Crystal, Symmetry, Case, Theory, Remark, Result, expt.
rhombohedral Sn5SeTe4(11-20) surface, "R-3m, rhombohedral", 6.6 Å thick layer, PBEsol, -, surface energy 0.49 J/m², -
L12 Pt3Al, -, "Fe substitutional on Al (Fe_Al), substitution level 1/8", PBE, -, lattice constant a 3.916 Å; mean distance from the doped site to its 12 nearest neighbours 2.762 Å; change in volume per atom -0.061 %, -
cubic silver sulfide, "Pn-3m, cubic", -, SevenNet-l3i5+D3(BJ) (machine-learned potential), -, volume 25.8 Å³ per atom, Ag2S (P21/c): volume 17.97 Å³/atom (diffraction)
VPtSi, -, "(110) film, thickness ≈ 8 Å, indices referred to the ordered cell, Pb substituted for the outermost Si", PBEsol, -, ionization potential 4.47 eV, -
orthorhombic PdNiInSb(100) surface, "Pmn2_1, orthorhombic", 5.5 Å thick layer, r²SCAN+rVV10, doubtful: it includes the strain energy of another functional's geometry, surface energy 1.30 J/m², -
trigonal divanadium carbide(10-10) surface, "P-3m1, trigonal", 12.4 Å thick layer, LDA, -, calculated band gap 0.00 eV, "bulk VC0.5 (alloy, orthorhombic, Pbcn): band gap 0 eV (a metal, no gap)"
ZrNCl, R-3m, "sheet, 2 layers", LDA, -, ionization potential 6.84 eV, -
trigonal TaWS2Se2, "P3m1, trigonal", "Br substitutional on Se (Br_Se) (next to 3 W), substitution level 1/8", PBE+D3(BJ), -, substitution energy 0.70 eV, -